Simulation summary

| formula | symmetry | system | experiment | theory | remark | result |
|---|---|---|---|---|---|---|
| monoclinic ordered WS1.2Se0.8 | Cm, No. 8 | - | - | r2SCAN+D3(BJ) | - | formation enthalpy -0.84 eV per atom |
| 3R-tungsten(IV) selenide | - | -0.5% biaxial strain in the (0001) plane | unstrained WSe2 (P63/mmc): volume = 20.15 Å³/atom (diffraction) | HSE06+D3(BJ) | - | mean atomic volume 18.8 A^3/atom |
| orthorhombic MgSnAs2 | Pna2_1, No. 33 | - | - | DFT (PBEsol) | - | mean atomic volume 27.5 A^3/atom |
| tetragonal CaMoSe4 | I4_1/a, No. 88 | - | - | DFT (PBEsol) | doubtful: differences from other cells or methods may come from unequal k-meshes, smearings or other settings | elastic tensor component C44 5.29 GPa |
| trigonal SrMg2F6 | P-31m, No. 162 | - | - | vdW-DF-cx | doubtful | reciprocal of the direction-averaged inverse hole effective mass 5.629 m_0 |
| TaCr2Mn | F-43m | - | - | hybrid DFT (HSE06) | - | bulk elastic modulus 259 GPa |
| monoclinic RbCdClBr2 | P2_1/m, No. 11 | +1.5% biaxial strain in the (001) plane | - | DFT (PBEsol) | - | mean atomic volume 32.1 A^3/atom |
| monoclinic MgCd2HgS4 | Pm, No. 6 | -1.2% uniaxial strain along [001] | - | DFT (LDA) | - | calculated band gap E_g 0.91 eV |
| AlSnGe2C3N | Pm | - | - | DFT (PBEsol) | - | maximum zone-centre phonon frequency ω_max of the modelled cell 778.6 cm⁻¹; enthalpy of mixing ΔH_mix from the Pm end members AlSn3C3N and AlGe3C3N 46.74 meV per atom |
| Zn2SiS4 | Fd-3m | - | - | DFT (PBEsol) | - | maximum zone-centre phonon frequency ω_max of the modelled cell 428.8 cm⁻¹; polycrystalline Poisson's ratio ν (Hill average) 0.328; polycrystalline longitudinal elastic wave velocity v_l 6.075 km s⁻¹; isotropic aggregate V_S 3.073 km s⁻¹; θ_D from elastic constants 395.1 K |
| orthorhombic silicon ditelluride | Ibam, No. 72 | +0.75% biaxial strain in the (001) plane | - | r2SCAN+D3(BJ) | - | mean atomic volume 35.2 A^3/atom |
| MnCo2Al | Fm-3m | +2.4% biaxial strain in the (111) plane | unstrained MnCo2Al (Fm-3m): saturation moment per atom = 1 μB | r2SCAN+rVV10 | - | magnetic moment 1.06 μB/atom |
| rhombohedral Ag2NiO2 | R-3m, No. 166 | - | - | hybrid DFT (HSE06) | doubtful: it relaxed to a cell whose proportions differ from the given one's by over 8% | formation enthalpy -0.51 eV per atom |
| tetragonal Hf2Zr2O | P4/mmm, No. 123 | - | - | BEEF-vdW | - | average DOS within approximately ±0.2 eV of the Fermi level 0.757 states/eV per atom |
| orthorhombic WMo2Pt | Ama2, No. 40 | - | - | hybrid DFT (HSE06) | - | calculated band gap E_g 0.00 eV |
| rhombohedral SbAsN6 | R3, No. 146 | +1.5% uniaxial strain along [11-20], other dimensions held | - | EV93 | - | calculated smallest direct gap 1.203 eV |